Calculated properties

At the PBE+D4 level, trigonal CdHgSbCl in P3m1, no. 156 (under 0.5 GPa pressure) shows a mean atomic volume of 34 Å^3/atom.

According to DFT (PBE), PdPt3GeSi in Pmma has a mass per unit volume of 14.21 g cm⁻³, a mean nearest-neighbour distance of 2.519 Å, an a of 5.645 Å, a cell parameter along the b axis of 3.850 Å, a c-axis length of 8.521 Å and a mean first-shell distance ⟨R⟩ for the Pt site of 2.801 Å.

At the mBJ level, rhombohedral ordered Mg0.25Zn0.75S0.75Se0.25 in R3m, no. 160 (+1% [1-100] uniaxial strain) shows an average electron effective mass of 0.27 m0.

According to DFT (PBE), trigonal ordered Ga0.5Al0.5P in P3m1, no. 156 (+1% [0001] uniaxial strain, lateral dimensions fixed) has an average electron effective mass of 0.30 m0.

According to DFT (PBE), trigonal MgGeNAs in P3m1, no. 156 has a mean atomic volume of 19 Å^3/atom.

According to DFT (PBE), orthorhombic Fe2Sn in Cmmm, no. 65 has a calculated energy band gap of 0.0 eV.

At the DFT (r2SCAN) level, WC-type NbN in P-6m2, no. 187 shows a mass per unit volume of 8.204 g cm⁻³, a mean nearest-neighbour distance of 2.228 Å, an a of 2.950 Å, a c-axis length of 2.872 Å and a shortest distance between niobium and a neighbouring atom of 2.228 Å. As measured, NbN (P-6m2) has a = 2.95 Å (WC type, Nb-rich limit of homogeneity range). As measured, NbN (fcc, Fm-3m) has a density of 8.41 g/cm³ (from lattice parameter).

According to CHGNet 0.3.0 (machine-learned potential), monoclinic MgGa2S2Se2 in C2, no. 5 ((001)-plane biaxial strain: +2.25%) has a mean atomic volume of 25 Å^3/atom.

At the DFT (PBEsol) level, monoclinic ordered Mo0.25W0.75 in P2/m, no. 10 (keeping the TaW3 lattice) shows a DOS within ~0.2 eV of EF of 0.497 states/eV per atom and a mean Fermi speed of 7.030 10⁵ m/s.

According to WC, bct Sn in I4/mmm has a DOS within ~0.2 eV of EF of 0.538 states/eV per atom and a mean Fermi speed of 15.14 10⁵ m/s.

At the DFT (PBE) level, Li4Rh2CdPb in R3m shows a mean atomic volume of 16 Å^3/atom.

According to DFT (PBE), cubic Ba2YNbO6 in Fm-3m, no. 225 ((110)-plane biaxial strain: +0.75%) has a mean atomic volume of 16 Å^3/atom. As measured, unstrained Ba2YNbO6 (Fm-3m) has a volume of 14.99 Å³/atom (diffraction).